{"compound": "Nb9Ta2", "space_group": "C2/m, #12", "method": "DFT (r2SCAN)", "lattice constant a [Å]": 13.62, "lattice constant b [Å]": 4.675, "lattice constant c [Å]": 7.175, "density [g/cm³]": 10.05, "mean distance to the nearest neighbour [Å]": 2.835, "β of the conventional cell [°]": 120.0}
{"compound": "Bi2OSr4", "space_group": "I4mm, #107", "method": "DFT-PBEsol", "lattice constant a [Å]": 4.962, "lattice constant c [Å]": 17.52, "density [g/cm³]": 6.037, "mean distance to the nearest neighbour [Å]": 2.877}
{"compound": "As2HfTi2Zr", "space_group": "I4mm, #107", "method": "DFT (r2SCAN)", "lattice constant a [Å]": 3.768, "lattice constant c [Å]": 14.77, "density [g/cm³]": 8.164, "mean distance to the nearest neighbour [Å]": 2.705}
{"compound": "Mo3SSe7V", "space_group": "Pm, #6", "method": "r2SCAN+D3(BJ)", "lattice constant a [Å]": 5.698, "lattice constant b [Å]": 3.287, "lattice constant c [Å]": 12.79, "density [g/cm³]": 6.405, "mean distance to the nearest neighbour [Å]": 2.472, "β of the conventional cell [°]": 90.28}
{"compound": "Ag3F8Te", "space_group": "C222, #21", "method": "DFT-PBEsol", "lattice constant a [Å]": 5.620, "lattice constant b [Å]": 11.08, "lattice constant c [Å]": 6.970, "density [g/cm³]": 4.614, "mean distance to the nearest neighbour [Å]": 2.122}
{"compound": "tetragonal perovskite BaO3Ti", "observed": "a = 4.01 Å, density = 5.9 g/cm³", "method": "DFT (r2SCAN)", "lattice constant a [Å]": 3.981, "lattice constant c [Å]": 4.083, "density [g/cm³]": 5.982, "mean distance to the nearest neighbour [Å]": 2.095, "shortest distance from O to its first shell of neighbours [Å]": 1.844, "longest distance from O to its first shell of neighbours [Å]": 1.996}
{"compound": "ordered AlAs0.75Sb0.25", "space_group": "R3m, #160", "method": "hybrid DFT (HSE06)", "lattice constant a [Å]": 4.099, "lattice constant c [Å]": 40.25, "density [g/cm³]": 3.866, "mean distance to the nearest neighbour [Å]": 2.480, "shortest distance from As to its first shell of neighbours [Å]": 2.457, "longest distance from As to its first shell of neighbours [Å]": 2.492}
{"compound": "Al8Cu3Ti", "space_group": "C222, #21", "method": "DFT (r2SCAN)", "lattice constant a [Å]": 5.030, "lattice constant b [Å]": 8.920, "lattice constant c [Å]": 8.285, "density [g/cm³]": 4.059, "mean distance to the nearest neighbour [Å]": 2.547, "shortest distance from Ti to its first shell of neighbours [Å]": 2.515}
{"compound": "Bi2GeO5", "space_group": "Cmc21", "system": "-3.6% uniaxial strain along [010]", "observed": "Bi2GeO5 (Cmc21): a = 15.667, b = 5.493, c = 5.376 Å (diffraction, on the paper's own axes)", "method": "DFT (r2SCAN)", "lattice constant a [Å]": 16.00, "lattice constant b [Å]": 5.322, "lattice constant c [Å]": 5.412, "density [g/cm³]": 8.224, "mean distance to the nearest neighbour [Å]": 1.961, "shortest distance from O to its first shell of neighbours [Å]": 1.734}
{"compound": "S4Sn2Te2Zr", "space_group": "P-3m1, #164", "system": "at a pressure of 2 GPa", "method": "r2SCAN+rVV10", "lattice constant a [Å]": 3.756, "lattice constant c [Å]": 18.09, "density [g/cm³]": 5.350, "mean distance to the nearest neighbour [Å]": 2.656, "shortest distance from S to its first shell of neighbours [Å]": 2.584, "longest distance from S to its first shell of neighbours [Å]": 2.599}
{"compound": "CoNi3SiGe", "space_group": "P3m1", "system": "at 9 GPa", "method": "DFT (r2SCAN)", "lattice constant a [Å]": 3.862, "lattice constant c [Å]": 4.910, "density [g/cm³]": 8.792, "mean distance to the nearest neighbour [Å]": 2.296, "shortest distance from Co to its first shell of neighbours [Å]": 2.414, "longest distance from Co to its first shell of neighbours [Å]": 2.598}
{"compound": "CuPdTi4", "space_group": "P4/mmm, #123", "method": "DFT (r2SCAN)", "lattice constant a [Å]": 2.925, "lattice constant c [Å]": 10.97, "density [g/cm³]": 6.394, "mean distance to the nearest neighbour [Å]": 2.738, "shortest distance from Pd to another atom [Å]": 2.779}